Simulation summary

r2SCAN meta-GGA predicts that Se in #152 (at 4.5 gigapascals) (remark: doubtful: it includes the strain energy of another functional's geometry) has a ΔH relative to C2/m of -122.9 meV per atom.
MACE-MPA-0+D3(BJ) (machine-learned potential) predicts that AgAsBr4 in #12 (remark: without LO-TO splitting) has a maximum zone-center phonon frequency (no LO-TO splitting) of 220 cm^-1.
DFT (PBE) predicts that Ta2NbN3 in P-6 (-3.6% biaxial strain in the (0001) plane, other dimensions held) has a mean nearest-neighbor separation of 2.043 Å, a shortest Ta–neighbor distance in the first coordination shell of 2.001 Å and a longest center-to-vertex distance in the Ta coordination polyhedron of 2.124 Å.
DFT (PBEsol) predicts that ordered Sr0.5Ca0.5SnO3 in #123 (remark: doubtful) has a directional harmonic mean hole mass ⟨1/mh*⟩⁻¹ of 0.997 m₀.
DFT (PBE) gives TiPtSiGe in #31 (under uniaxial strain of +1% in the [100] direction) a volume of 16.2 A^3/atom.
DFT (PBEsol) predicts that β-MnB has a net spin moment of 0.88 μB per atom. When it is measured, the saturation moment per atom is 0.96 μB (0 K).
DFT-LDA gives VTiCN in #123 (under uniaxial strain of +1% in the [001] direction) a DOS near EF (about ±0.2 eV) of 0.519 states/eV per atom, an average Fermi velocity of 5.023 10⁵ m/s and a σ_uniaxial (tensile > 0) of 6.396 GPa.
DFT-LDA gives SnSi6C7 in #160 (+2% (0001) biaxial strain) a theoretical direct band gap of 2.444 eV.
MACE-MPA-0 (machine-learned potential) gives antiperovskite Fe2Ni2N in #123 a volume of 10.5 A^3/atom.
DFT (PBE) predicts that Al3As2Sb in Imm2 has a unit-cell edge length a of 4.172 Å, a b of 12.51 Å, a lattice constant c of 5.891 Å, a mass density of 3.808 g/cc, a mean nearest-neighbor separation of 2.515 Å and a shortest As–neighbor distance in the first coordination shell of 2.487 Å.
PET-MAD-S 1.6 (machine-learned potential) gives ordered PbS0.5Se0.5 in #166 (under uniaxial strain of -1.5% in the [1-100] direction) a lowest zone-center optical phonon frequency (negative if imaginary) of 45.73 cm^-1.
DFT (PBEsol) gives ordered Ga2.5Al2.5C3N in #156 a unit-cell edge length a of 3.305 Å, a lattice constant c of 22.25 Å, a mass density of 4.604 g/cc and a mean nearest-neighbor separation of 1.946 Å.
r2SCAN meta-GGA predicts that ordered Rb0.5K0.5MgF3 in #123 has a theoretical energy gap of 8.28 eV.
LDA (VWN) gives SnS2 in #122 (remark: doubtful: it includes the strain energy of another functional's geometry) an energy relative to the Fd-3m phase of 131.1 meV per atom.
DFT (PBEsol) predicts that ordered MgSe0.5Te0.5 in #160 has an arithmetic mean of the Voigt and Reuss shear moduli of 13.17 GPa, a VRH Young's modulus of 35.70 GPa, a second-order elastic constant C11 of 62.74 GPa, a second-order elastic constant C12 of 31.68 GPa and a second-order elastic constant C13 of 28.30 GPa.
DFT (PBEsol) gives TiNbRh4Al2 in #25 a mass density of 8.712 g/cc, a mean nearest-neighbor separation of 2.582 Å, a unit-cell edge length a of 3.854 Å, a b of 3.978 Å, a lattice constant c of 7.538 Å and a ⟨d⟩ from the Rh site to its 12 NNs of 2.732 Å.
PBE+D3(BJ) predicts that 1T-SnSSe has an arithmetic mean of the Voigt and Reuss shear moduli of 21.34 GPa, a VRH Young's modulus of 53.24 GPa, a second-order elastic constant C11 of 113.5 GPa, a second-order elastic constant C12 of 30.86 GPa and a second-order elastic constant C13 of 15.50 GPa.
PBE0@PBE gives Li2NbAsO6 in R3 a theoretical energy gap of 5.36 eV.
rev-vdW-DF2 gives YGe2SbTe5 in #156 (under uniaxial strain of +0.8% in the [0001] direction) a ΔE vs. the undeformed cell of 0.300 meV per atom and a σ_uniaxial (tensile > 0) of 0.415 GPa.
Tersoff (force field) gives diamond-cubic Ge in Fd-3m (at 8 GPa) a B0 of 109 GPa. Measurements on Ge (diamond, Fd-3m) at ambient pressure find a bulk modulus of 75 GPa (single crystal, adiabatic).
DFT-LDA predicts that Hg2BiBr in R-3m has a theoretical energy gap of 0.00 eV.
PBE+SOC predicts that CuPt-ordered In2AsSb in R3m has a theoretical energy gap of 0.00 eV. Experimentally, InAs0.50Sb0.50 (alloy, zinc blende, F-43m) has a band gap of 0.11 eV (film, 5 K, magneto-infrared transmission).
DFT-LDA predicts that HfNbN2 in #187 (remark: doubtful: it includes the strain energy of another functional's geometry) has a ΔHf of -2.04 eV per atom.
PET-OMAD-S+D3(BJ) (machine-learned potential) predicts that RbCdBr3 in #186 has a ΔHf of -1.45 eV per atom. In experiments on RbCdBr3 (Pnma), the formation enthalpy is -727 kJ/mol (by solution calorimetry).
DFT (PBEsol) gives CaPbHf2O6 in #38 (at 10 gigapascals) a theoretical direct band gap of 3.028 eV.
DFT (PBE) gives GaAlSb2 in P-4m2 a unit-cell edge length a of 4.407 Å, a lattice constant c of 6.206 Å, a mass density of 4.687 g/cc, a mean nearest-neighbor separation of 2.695 Å, a shortest Al–neighbor distance in the first coordination shell of 2.695 Å and a longest center-to-vertex distance in the Al coordination polyhedron of 2.695 Å.
DFT (PBEsol) predicts that ordered Cd0.5Zn0.5S in #156 has a lowest zone-center optical phonon frequency (negative if imaginary) of 56.55 cm^-1 and an ε∞ (isotropic average) of 6.189.
DFT (PBE) predicts that Si3CGe2 in #8 has a theoretical energy gap of 0.00 eV.
DFT (PBEsol) predicts that perovskite YCrO3 (sheared by +2.4% between the [100] and [001] axes) (remark: not the ground state) has a mean nearest-neighbor separation of 2.022 Å, a shortest O–neighbor distance in the first coordination shell of 1.964 Å and a longest center-to-vertex distance in the O coordination polyhedron of 2.281 Å.
SevenNet-l3i5+D3(BJ) (machine-learned potential) gives AlTaO4 in P-4m2 a ΔHf of -2.74 eV per atom.
PET-OMAD-S (machine-learned potential) predicts that TaReS2Se2 in P3m1 (remark: doubtful: it includes the strain energy of another functional's geometry) has a ΔHf of -0.60 eV per atom.
WC gives orthorhombic Ca2Si in #62 (under uniaxial strain of -3% in the [010] direction) an electron effective mass of 0.15 m₀.